Simulation summary

- orthorhombic Sn2Ni3Cu3 (space group #69): PET-OMat-S (machine-learned potential) heat of formation -0.08 eV atom⁻¹
- ScSbO4 (space group P21/c): r2SCAN (remark: without LO-TO splitting) ω_max(Γ) 784 1/cm
- tetragonal CdZnZrSc (space group #139), on the lattice of YZrZnCd: HSE06 softest optical mode frequency at q = 0 (negative if unstable) 75.60 1/cm
- orthorhombic ordered Mn2In0.5Al0.5 (space group #65): HSE06 (remark: doubtful: it relaxed to a cell whose proportions differ from the given one's by over 8%; without LO-TO splitting) ω_max(Γ) 364 1/cm
- TeO2 (space group Fdd2), at 15 GPa: HSE06+BSE binding energy of the first direct exciton 0.353 eV, E_opt (first bright exciton) 4.679 eV, refractive index at 589 nm including excitonic effects 2.477 [observed: TeO2 (phase not stated) at ambient pressure: refractive index 2.26 (single crystal, at 630 nm, anomalous Bragg diffraction geometry)]
- monoclinic Ti2LaCsO6 (space group #12): LMBJ (remark: doubtful) harmonic mean of the directional hole effective masses 1.566 m0
- YCu2Ga2 (space group I4/mmm): HSE06 (remark: without LO-TO splitting) ω_max(Γ) 233 1/cm
- monoclinic PtPdNa4Se4 (space group #8): r2SCAN heat of formation -0.96 eV atom⁻¹
- rhombohedral Bi2PdBaO6 (space group #146): SevenNet-l3i5 (machine-learned potential) Hill-averaged shear modulus GH 24.77 GPa, Young's modulus (Voigt–Reuss–Hill average) 65.90 GPa, C11 124.3 GPa, C12 70.99 GPa, C13 40.51 GPa, C33 70.78 GPa
- tetragonal CoIrW2 (space group #139): MACE-MPA-0 (machine-learned potential) softest optical mode frequency at q = 0 (negative if unstable) 114.3 1/cm
- rhombohedral AgMg3Ba2 (space group #166): PBEsol N(E) within ~0.2 eV of EF 0.996 states/eV per atom, Hill-averaged shear modulus GH 10.22 GPa, Young's modulus (Voigt–Reuss–Hill average) 27.14 GPa, C11 37.91 GPa, C12 19.93 GPa, C13 21.39 GPa
- Sr2MgMoO6 (space group I4/m): PBEsol atomic volume 12.2 Å³/atom [observed: Sr2MgMoO6 (P-1): volume 12.27 Å³/atom (diffraction)]
- monoclinic scandium(III) telluride (Sc2Te3) (space group #15), at 4 GPa: r2SCAN a-axis lattice constant 7.011 angstrom, unit-cell parameter b 12.13 angstrom, c 6.962 angstrom, density ρ 5.621 g/cm³, mean nearest-neighbour (NN) spacing 2.858 angstrom, minimum first-shell distance around Te 2.849 angstrom [observed: Sc2Te3 (phase not stated) at ambient pressure: density 5.29 g/cm³]
- monoclinic Pt3S4TeSe (space group #8): HSE06+D3(BJ) (remark: doubtful: it relaxed to a cell whose proportions differ from the given one's by over 8%) calculated band gap 0.02 eV
- Ga3N2P (space group P31m): r2SCAN calculated minimum direct energy gap 0.513 eV
- monoclinic AgScSSe (space group #8), -3% biaxial strain in the (010) plane, other dimensions held: MACE-MPA-0 (machine-learned potential) E_strained − E_unstrained 16.77 meV/atom, mean in-plane stress (negative in compression) -4.701 GPa